Computed values

BaCl$_4$Pb in P4/mmm, (101) facet, 4.1 Å thick by PBEsol => surface energy per unit area 0.20 J/m²
SrHfO3 in Pnma, V substituting for Sr, 1 in 8 by GW (G0W0 from HSE06) => calculated largest spacing between adjacent energy levels near the Fermi level 3.755 eV, calculated HOMO-LUMO energy gap ΔE$_{HL}$ 3.755 eV [lab value: SrHfO3 (Pnma): band gap 6.1 eV (film, spectroscopic ellipsometry)]
Br$_2$CsF in P4/mmm by r2SCAN => atomic volume 33.4 Å^3/atom
ordered In$_{0.8}$Ga$_{0.2}$As$_{0.2}$Sb$_{0.8}$ in Imm2 by PET-MAD-S 1.6 (machine-learned potential) => enthalpy of formation -0.25 eV per atom
Co$_2$Fe$_4$MnNi in I4/mmm, $\mathrm{V_{Mn}}^{0}$ center, 32-atom cell, chemical potentials of the pure elements by PBEsol => energy of formation 1.33 eV
Sr2P in R-3m, (11-20) surface, 8.9 Å film by PBEsol => density of states within about 0.2 eV of the Fermi energy 0.367 states/eV per atom
C$_2$Mn$_3$PtV$_2$ in Cm by MACE-MPA-0 (machine-learned potential) (remark: doubtful: the cell and its end members may not have kept one structure) => alloy formation enthalpy from the Immm parent compounds V$_5$PtC$_2$ and Mn$_5$PtC$_2$ 14.17 meV/atom
Au$_8$CuGe$_2$ in C2/m, (010) facet, 5.3 Å thick by PET-OMat-S (machine-learned potential) => surface energy per unit area 0.62 J/m²
CuGa$_4$Ir$_2$Sr in R-3m, (11-20) facet, 6.3 Å thick by HSE06 => vacuum work function 4.06 eV
FePd2O6 in P-31m, sheet, 2 layers by r2SCAN+rVV10 => vacuum work function 7.21 eV
Li2TeI6, neutral Li-on-Te antisite in a sheet, 63-atom cell by mBEEF => total spin magnetic moment of the cell 3 Bohr magnetons, highest spin magnetic moment among all atomic sites 0.288 Bohr magnetons
Al$_2$O$_5$Sr$_2$ in Ima2 by N12 (remark: doubtful) => orientationally averaged effective hole mass (harmonic average) 1.483 m_e
BiInSe3 in Pnma, (100) surface, 9.8 Å film by HSE03+SOC => valence band maximum below the vacuum level 6.30 eV
Ge$_3$Nb$_2$Zr$_3$ in P6$_3$/mcm, $\mathrm{Zr_{Nb}}^{0}$ center, simulation box of 32 atoms by PBEsol => density of states within about 0.4 eV of the Fermi energy 0.590 states/eV per atom
monoclinic LaTaO4 in P21/c, Ba substituting for La, 1 in 4 by r2SCAN+rVV10 => total spin magnetic moment of the cell 1 Bohr magnetons, highest spin magnetic moment among all atomic sites 0.600 Bohr magnetons
Mo$_3$Ta$_2$ in P4/mmm by r2SCAN => a-axis lattice constant 3.201 Å, unit-cell edge length c 16.05 Å, density ρ 13.12 g/cm³, mean distance to the closest neighbouring atom 2.764 Å, minimum distance between any two atoms 2.740 Å
Ag$_7$Au$_2$Ga$_2$ in C2/m, (110) facet, 9.3 Å thick by PBEsol => mean distance to the closest neighbouring atom 2.658 Å, geometric slab thickness excluding atomic radii 7.962 Å, minimum distance between any two atoms 2.607 Å
Cu$_2$FeO$_9$Sr$_3$ in P-3, $\mathrm{V_{Cu}}^{0}$ center, simulation box of 45 atoms by r2SCAN => density of states within about 0.4 eV of the Fermi energy 0.434 states/eV per atom, DOS spin polarization near E$_F$ -48.38 %, total spin magnetic moment of the cell 13.38 Bohr magnetons, highest spin magnetic moment among all atomic sites 2.358 Bohr magnetons
Br$_4$I$_2$Rb$_2$Ti in C2/m, (010) facet, 15.0 Å thick by HSE06 => calculated energy band gap 2.39 eV
CsHgBrI2 in P21/m, (010) surface, 10.1 Å film by HISS => calculated direct gap E$_g$,dir 3.652 eV
YPt9Ga2 in P4/mmm, neutral Pt vacancy (site 4 of 4), 24-atom cell, from the pure elements by LDA (remark: doubtful: it includes the strain energy of another functional's geometry) => energy of formation 1.57 eV
GaNi$_7$P$_2$ in I4/mmm by optPBE-vdW => density of states within about 0.2 eV of the Fermi energy 0.534 states/eV per atom
Cu$_2$F$_2$H$_3$KO$_8$P$_2$ in C2/m by HISS (remark: doubtful) => calculated largest spacing between adjacent energy levels near the Fermi level 5.210 eV
BMg$_3$N$_3$ in P6$_3$/mmc, $\mathrm{Lu_{Mg}}$ center (4-fold site), 1-in-24 replacement by AM05+U (remark: doubtful) => total spin magnetic moment of the cell 0.556 Bohr magnetons, highest spin magnetic moment among all atomic sites 0.014 Bohr magnetons
GaOSc$_3$ in P6$_3$/mmc, $\mathrm{V_{Sc}}^{0}$ center, 30-atom cell, chemical potentials of the pure elements by r2SCAN => energy of formation 1.08 eV
ThZrTiO6 in Cm, (010) surface, 3.9 Å film by PBEsol => calculated direct gap E$_g$,dir 3.722 eV
TaIr2, (010) film, about 12 Å thick, with Co for the outermost Ir by r2SCAN (remark: doubtful) => vacuum work function 4.34 eV
ordered BeZn$_2$S$_{0.5}$Se$_{2.5}$ in P3m1 by HSE06 => a-axis lattice constant 3.869 Å, unit-cell edge length c 19.03 Å
Al$_9$BaMn$_2$ in P6/mmm by r2SCAN => density of states within about 0.4 eV of the Fermi energy 0.322 states/eV per atom, DOS spin polarization near E$_F$ -41.33 %, highest spin magnetic moment among all atomic sites 2.047 Bohr magnetons
AgCKO$_3$ in Ibca, $\mathrm{F_{O}}$ center (4-fold site), 1-in-12 replacement by SevenNet-0+D3(BJ) (machine-learned potential) => substitution energy E$_{sub}$ 0.28 eV
ordered Mo$_{0.75}$W$_{0.25}$Se$_{1.5}$S$_{0.5}$ in Cm by GFN1-xTB (tight binding) => calculated energy band gap 1.26 eV
Au$_3$Pt, (11-20) slab, t$_{film}$ ≈ 7 Å, surface ∥ parent {110}_cubic, outermost Au → Pd by r2SCAN => vacuum work function 4.68 eV